DFT results

According to SCAN, NbCo4Cu (space group F-43m) has a mean density of states in a window of roughly ±0.4 eV centred on E<sub>F</sub> of 0.942 states/eV per atom, a spin polarisation near the Fermi level of -47.09 % and a maximum atom-resolved spin moment of 1.674 Bohr magnetons.

At the PBEsol level, FeNiPd3Au (space group Pmma) (2 + 2 superlattice) shows a mean density of states in a window of roughly ±0.4 eV centred on E<sub>F</sub> of 0.989 states/eV per atom, a spin polarisation near the Fermi level of -48.61 % and a maximum atom-resolved spin moment of 3.091 Bohr magnetons.

According to r2SCAN+rVV10, YNiPtB2C (space group Cmmm) (2 + 2 superlattice) has a mean density of states in a window of roughly ±0.4 eV centred on E<sub>F</sub> of 0.362 states/eV per atom.

At the TASK level, CrRu5 (space group P4/mmm) shows a mean density of states in a window of roughly ±0.4 eV centred on E<sub>F</sub> of 1.104 states/eV per atom.

At the TM level, CdHgSe<sub>2</sub> (space group #129) (superlattice period 2 + 2) shows a mean density of states in a window of roughly ±0.4 eV centred on E<sub>F</sub> of 0.424 states/eV per atom.

According to r2SCAN, Cu<sub>3</sub>In (space group #139) has a mean density of states in a window of roughly ±0.4 eV centred on E<sub>F</sub> of 0.271 states/eV per atom.

According to HSE06, Hf<sub>2</sub>CrCd (space group #123) has a mean density of states in a window of roughly ±0.4 eV centred on E<sub>F</sub> of 0.536 states/eV per atom and a maximum zone-centre vibrational frequency of the computational cell of 247.3 cm-1.

At the WC level, Y<sub>2</sub>PdAl (space group #38) shows a mean density of states in a window of roughly ±0.4 eV centred on E<sub>F</sub> of 0.972 states/eV per atom.

At the r2SCAN level, LiPdCu<sub>6</sub> (space group #123) (superlattice period 1 + 1) shows a mean density of states in a window of roughly ±0.4 eV centred on E<sub>F</sub> of 0.263 states/eV per atom.

At the r2SCAN level, MgCdScN (space group #10) (superlattice period 3 + 3) shows a mean density of states in a window of roughly ±0.4 eV centred on E<sub>F</sub> of 0.607 states/eV per atom.

At the rev-vdW-DF2 level, ZrMnCoSn (space group #216) shows a mean density of states in a window of roughly ±0.4 eV centred on E<sub>F</sub> of 0.827 states/eV per atom.

According to r2SCAN+SOC, VMo<sub>2</sub> (space group #164) has a mean density of states in a window of roughly ±0.4 eV centred on E<sub>F</sub> of 0.593 states/eV per atom.

According to HSE06, SnSb (space group #51) (superlattice period 1 + 1) has a mean density of states in a window of roughly ±0.4 eV centred on E<sub>F</sub> of 0.396 states/eV per atom.

At the HSE06 level, Ru<sub>6</sub>Co<sub>4</sub>CuNi (space group #156) (superlattice period 1 + 1) shows a mean density of states in a window of roughly ±0.4 eV centred on E<sub>F</sub> of 0.460 states/eV per atom, a spin polarisation near the Fermi level of -6.51 % and a maximum atom-resolved spin moment of 2.205 Bohr magnetons.

According to r2SCAN, MnRu<sub>2</sub>Sb (space group #123) has a mean density of states in a window of roughly ±0.4 eV centred on E<sub>F</sub> of 0.504 states/eV per atom, a spin polarisation near the Fermi level of 75.83 % and a maximum atom-resolved spin moment of 3.725 Bohr magnetons. In the lab, MnRu2Sb (Fm-3m) shows an ordered moment of 4.4 μB (for Mn, neutron diffraction).

At the HSE12 level, BaSrMgZnN (space group #47) (superlattice period 1 + 1) shows a mean density of states in a window of roughly ±0.4 eV centred on E<sub>F</sub> of 0.531 states/eV per atom.

According to optB88-vdW, YSn (space group Cmcm) has a mean density of states in a window of roughly ±0.4 eV centred on E<sub>F</sub> of 0.578 states/eV per atom.

At the LDA level, PtWSe<sub>4</sub> (space group #166) (superlattice period 2 + 2) shows a mean density of states in a window of roughly ±0.4 eV centred on E<sub>F</sub> of 0.347 states/eV per atom.

At the LDA level, Fe<sub>6</sub>SiGe (space group #115) (superlattice period 2 + 2) shows a mean density of states in a window of roughly ±0.4 eV centred on E<sub>F</sub> of 0.924 states/eV per atom, a spin polarisation near the Fermi level of 5.75 %, a G<sub>Hill</sub> of 98.06 GPa, a Hill-averaged Young's modulus of 255.4 GPa, a maximum atom-resolved spin moment of 1.957 Bohr magnetons and a magnetocrystalline anisotropy energy (positive for an easy axis) of 0.000 meV per atom.

According to optB86b-vdW, HfFeIr<sub>2</sub>Co<sub>2</sub>AlGa (space group #115) (superlattice period 1 + 1) has a mean density of states in a window of roughly ±0.4 eV centred on E<sub>F</sub> of 0.722 states/eV per atom, a spin polarisation near the Fermi level of -40.75 % and a maximum atom-resolved spin moment of 2.895 Bohr magnetons.

According to optB88-vdW, CuNiZn<sub>2</sub>Ge (space group #13) (superlattice period 2 + 2) has a mean density of states in a window of roughly ±0.4 eV centred on E<sub>F</sub> of 0.265 states/eV per atom.

At the r2SCAN+rVV10 level, V<sub>3</sub>Mo<sub>3</sub>RhGa (space group #146) (superlattice period 1 + 1) shows a mean density of states in a window of roughly ±0.4 eV centred on E<sub>F</sub> of 1.050 states/eV per atom.

According to PBEsol, HfTiV<sub>4</sub>Mo<sub>2</sub>N<sub>4</sub> (space group #25) (superlattice period 1 + 1) has a mean density of states in a window of roughly ±0.4 eV centred on E<sub>F</sub> of 0.693 states/eV per atom.

According to r2SCAN, Lu<sub>2</sub>MnNi<sub>2</sub> (space group #71) has a mean density of states in a window of roughly ±0.4 eV centred on E<sub>F</sub> of 0.703 states/eV per atom, a spin polarisation near the Fermi level of -17.14 % and a maximum atom-resolved spin moment of 3.815 Bohr magnetons.

At the r2SCAN level, Zr<sub>2</sub>Mn<sub>2</sub>Zn<sub>6</sub>CuHg (space group #160) (superlattice period 2 + 2) shows a mean density of states in a window of roughly ±0.4 eV centred on E<sub>F</sub> of 0.571 states/eV per atom, a spin polarisation near the Fermi level of -53.84 % and a maximum atom-resolved spin moment of 3.683 Bohr magnetons.

According to r2SCAN, MgAlY<sub>6</sub>C<sub>2</sub> (space group #123) (superlattice period 1 + 1) has a mean density of states in a window of roughly ±0.4 eV centred on E<sub>F</sub> of 0.628 states/eV per atom.

According to HSE06, Ti4CO2N (space group P4/mmm) (2 + 2 superlattice) has a mean density of states in a window of roughly ±0.4 eV centred on E<sub>F</sub> of 0.366 states/eV per atom.

At the LDA level, TaNbS4 (space group R3m) (2 + 2 superlattice) shows a mean density of states in a window of roughly ±0.4 eV centred on E<sub>F</sub> of 0.527 states/eV per atom.

According to MGGAC, Mn<sub>2</sub>FePb<sub>3</sub> (space group #65) has a mean density of states in a window of roughly ±0.4 eV centred on E<sub>F</sub> of 0.510 states/eV per atom, a spin polarisation near the Fermi level of -13.72 % and a maximum atom-resolved spin moment of 3.539 Bohr magnetons.

At the LDA level, Ta<sub>3</sub>Fe<sub>2</sub> (space group #139) shows a mean density of states in a window of roughly ±0.4 eV centred on E<sub>F</sub> of 0.860 states/eV per atom, a spin polarisation near the Fermi level of -0.63 % and a maximum atom-resolved spin moment of 1.702 Bohr magnetons.

At the PBEsol level, Hf2ZrTiC2Si2 (space group Pm) (1 + 1 superlattice) shows a mean density of states in a window of roughly ±0.4 eV centred on E<sub>F</sub> of 0.359 states/eV per atom.

According to r2SCAN, SrCaGe<sub>2</sub>N<sub>2</sub> (space group #99) (superlattice period 1 + 1) has a mean density of states in a window of roughly ±0.4 eV centred on E<sub>F</sub> of 0.172 states/eV per atom, a G<sub>Hill</sub> of 44.14 GPa, a Hill-averaged Young's modulus of 111.5 GPa, a Voigt-Reuss-Hill Poisson ratio ν<sub>VRH</sub> of 0.263, a speed of sound (longitudinal, polycrystalline) of 5.335 km s⁻¹ and an isotropic aggregate V<sub>S</sub> of 3.025 km s⁻¹.